Computed values

Compound; Space group; System; Theory; Remark; Result; observed
W₃MoS₄O₄; Pm, #6; uniaxial [100] strain of -3%; rVV10; -; softest optical mode frequency at q = 0 (negative if unstable) 16.02 cm^-1; -
Cu3Au-type MnPt₃; -; +1.6% (110) biaxial strain, out-of-plane dimension fixed; PET-OMat-S (machine-learned potential); -; softest optical mode frequency at q = 0 (negative if unstable) 102.0 cm^-1; -
ZrMnCoGe; F-43m, #216; (001) biaxial strain, ε = +3%; rev-vdW-DF2; -; softest optical mode frequency at q = 0 (negative if unstable) 165.9 cm^-1; -
Zr₃FeZn₂; P4/mmm, #123; -; HSEsol; doubtful: the run may have ended in a false, metastable or unconverged electronic or spin state; softest optical mode frequency at q = 0 (negative if unstable) -169.8 cm^-1; -
rhombohedral perovskite lanthanum aluminium oxide; -; -; LDA; -; "softest optical mode frequency at q = 0 (negative if unstable) 23.77 cm^-1; one-third of the trace of the high-frequency dielectric tensor 4.742; directionally averaged long-wavelength refractive index 2.178; linear birefringence (e-ray index minus o-ray index) -0.015"; electronic permittivity 4.51 (perovskite, single crystal, FTIR reflectivity with factorized TO-LO fit), refractive index 2 (single crystal, at 611 nm)
TaW₂N₃; P4/mmm, #123; -; PBEsol; -; softest optical mode frequency at q = 0 (negative if unstable) 126.9 cm^-1; -
Cs2Al2P2S; C2/m; +2% biaxial strain in the (001) plane; PBEsol; -; softest optical mode frequency at q = 0 (negative if unstable) 51.94 cm^-1; -
TiMo₂; Fd-3m, #227; -; EAM (force field); -; softest optical mode frequency at q = 0 (negative if unstable) 88.35 cm^-1; -
Al₃PAsSb; Cm, #8; strained +2.25% in shear between [010] and [001]; PET-OMat-S+D3(BJ) (machine-learned potential); -; softest optical mode frequency at q = 0 (negative if unstable) 39.16 cm^-1; -
InGa₂P₂Sb; Imm2, #44; -; HSE06; -; softest optical mode frequency at q = 0 (negative if unstable) 53.83 cm^-1; -
TaNb2Cu6In3; Cmmm; -; PBEsol; -; softest optical mode frequency at q = 0 (negative if unstable) 50.29 cm^-1; -
MgHg₄Se₄Te; I-4m2, #119; +3.6% (001) biaxial strain, out-of-plane dimension fixed; r2SCAN; -; softest optical mode frequency at q = 0 (negative if unstable) 17.18 cm^-1; -
TlCuS; P4/nmm; -; rVV10; -; softest optical mode frequency at q = 0 (negative if unstable) 31.11 cm^-1; -
Sr₂LiSi; Amm2, #38; -; PBEsol; -; "softest optical mode frequency at q = 0 (negative if unstable) 87.25 cm^-1; λ 0.437; mean free path l_e of conduction electrons at 300 K 3.192 nm"; -
RhNiCuIn; F-43m, #216; -; PBEsol; -; softest optical mode frequency at q = 0 (negative if unstable) 165.2 cm^-1; -
In4Al3NP6; R3m; -; SevenNet-0 (machine-learned potential); -; softest optical mode frequency at q = 0 (negative if unstable) -146.7 cm^-1; -